In experiments on AlSb (F-43m), the hole mass is 0.4 m_e (mean value) and the hole mass is 0.39 m_e. r²SCAN+rVV10 predicts that wurtzite aluminum antimonide (space group #186) has a hole effective mass in the ab plane of 0.50 m_e and a hole effective mass along the c axis of 0.81 m_e.
r²SCAN+rVV10 predicts that C15H8ClFO2 (space group #2) has a convex hull distance ΔE_hull of 265 meV per atom, a cohesive energy of 5.46 eV per atom and a crystallographic density Dx of 1.62 g/cm³.
r²SCAN+rVV10 predicts that La8SiSe4S3 (space group #166) has a modulus of rigidity (G) of 40.8 GPa, an E of 104 GPa, a Poisson's ratio (μ) of 0.27, a crystallographic density Dx of 5.88 g/cm³, an incompressibility K of 75.9 GPa and a universal elastic anisotropy index of 1.9.
r²SCAN+U predicts that Ge2VO6 (space group #15) has a dE_g/dP of 0.1 meV/GPa, a calculated band-gap deformation potential dE_g/d ln V of -0.01 eV, a calculated dE_g^dir/d ln V of -0.99 eV, a d ln μ/d ln V of the magnetic moment μ of 0.33 and an incompressibility K of 91.2 GPa.
r²SCAN+rVV10 predicts that C14H12Cl2Cu2N6 (space group #15) has a Cu-site Vzz of 6.63 ×10²¹ V/m², an asymmetry parameter η of the Cu EFG tensor of 0.30, a magnitude of CQ(Cu) of 35.3 MHz, a highest zero-field quadrupole resonance frequency of the Cu nuclei of 17.9 MHz, a Cl-site Vzz of -6.55 ×10²¹ V/m² and an asymmetry parameter η of the Cl EFG tensor of 0.10.
DFT (r2SCAN) predicts that ordered Pt2Ge0.5Si0.5 (space group #123) has a K0 of 210 GPa.
DFT (r2SCAN) gives In6ZnMg10 (space group #162) a density of states at the Fermi level of 0.41 per eV per atom.
DFT (r2SCAN) predicts that VNi12Sb3 (space group P4/mmm) has an average volume of vanadium atoms by Bader partitioning of 9.2 Å^3, an average volume of nickel atoms by Bader partitioning of 11.4 Å^3 and an average volume of antimony atoms by Bader partitioning of 16.3 Å^3.
DFT (r2SCAN) gives La4Ni2GaGe4 (space group C2/m) an avg. Bader charge (La) of 1.38 e, an avg. Bader charge (Ni) of -0.55 e, an avg. Bader charge (Ga) of -0.78 e and an avg. Bader charge (Ge) of -0.91 e.
DFT (r2SCAN) gives Sc4Pt2CuAu (space group R-3m) a reflectance at a wavelength of 450 nm of 21 %, a reflectance at a wavelength of 550 nm of 37 %, a reflectance at a wavelength of 633 nm of 55 % and a reflectance at a wavelength of 650 nm of 58 %.
r²SCAN+U gives TiNa2RbF6 (space group #58) an onset of opposite-spin states below the top of the valence band of 4.64 eV and a width of the fully spin-polarized energy window above the CBM of 0.45 eV.
r²SCAN+U gives CdCoTeO6 (space group P-31c) a formation energy per atom of -1.18 eV per atom.
DFT (r2SCAN) predicts that RuFe2Mn (space group #216) has a Mn 3d PDOS per atom integrated over occupied states of 5.6, a centre of gravity of the occupied Mn 3d states with respect to the Fermi energy of -2.60 eV, a Fe 3d PDOS per atom integrated over occupied states of 6.6, a centre of gravity of the occupied Fe 3d states with respect to the Fermi energy of -2.85 eV, a Ru 4d PDOS per atom integrated over occupied states of 7.5 and a centre of gravity of the occupied Ru 4d states with respect to the Fermi energy of -2.84 eV.
DFT (r2SCAN) predicts that Sc3As2Te (space group #139) has an average volume of scandium atoms by Bader partitioning of 11.5 Å^3, an average volume of arsenic atoms by Bader partitioning of 31.9 Å^3 and an average volume of tellurium atoms by Bader partitioning of 34.4 Å^3.
DFT (r2SCAN) gives Y3Ru2Si3 (space group Cmcm) a reflectance at a wavelength of 450 nm of 41 %, a reflectance at a wavelength of 550 nm of 42 %, a reflectance at a wavelength of 633 nm of 43 % and a reflectance at a wavelength of 650 nm of 43 %.
Experimentally, AgLa (Pm-3m) has a bulk modulus of 48.9 GPa (270 K, from measured elastic constants). DFT (r2SCAN) predicts that CsCl-type AgLa has a modulus of rigidity (G) of 18.0 GPa, an E of 48.6 GPa, a Poisson's ratio (μ) of 0.35, a crystallographic density Dx of 7.37 g/cm³, an incompressibility K of 55.4 GPa and a universal elastic anisotropy index of 0.34.
DFT (r2SCAN) predicts that Ca3Rh2As3 (space group Cmcm) has a Re εr at 633 nm wavelength of 0.18 and an absorptive part ε2 of the complex permittivity for 633 nm light of 14.
DFT (r2SCAN) predicts that Cu3Pd4 (space group #166) has a C_abs/V of a small sphere in water (400–700 nm) of 20 μm²/μm³ and a C_abs/V of a small sphere in water (700–1350 nm) of 4.2 μm²/μm³.
DFT (r2SCAN) predicts that AlZn3K2F12 (space group #166) has an average volume of potassium atoms by Bader partitioning of 23.2 Å^3, an average volume of zinc atoms by Bader partitioning of 7.9 Å^3, an average volume of aluminum atoms by Bader partitioning of 3.0 Å^3 and an average volume of fluorine atoms by Bader partitioning of 14.8 Å^3.
DFT (r2SCAN) predicts that In5CoYb (space group #123) has a reflectance at a wavelength of 450 nm of 64 %, a reflectance at a wavelength of 550 nm of 67 %, a reflectance at a wavelength of 633 nm of 66 % and a reflectance at a wavelength of 650 nm of 66 %.
DFT (r2SCAN) predicts that Rb3Fr2F6 (space group #12) has a minimum Rb–F interatomic distance of 2.75 Å and a minimum Fr–F interatomic distance of 2.93 Å.
DFT (r2SCAN) gives IrY3O7 (space group #63) an electron effective mass m* of 4.10 m_e.
DFT (r2SCAN) predicts that Pt2Fe (space group #12) has a partial DOS of Fe 3d states at EF per eV and Fe atom of 0.87 and a partial DOS of Pt 5d states at EF per eV and Pt atom of 0.47.
DFT (r2SCAN) predicts that PaRbCsO4 (space group #107) has a partial DOS of Pa 6d states at EF per eV and Pa atom of 0.009, a partial DOS of Pa 5f states at EF per eV and Pa atom of 0.21 and a partial DOS of O 2p states at EF per eV and O atom of 0.31.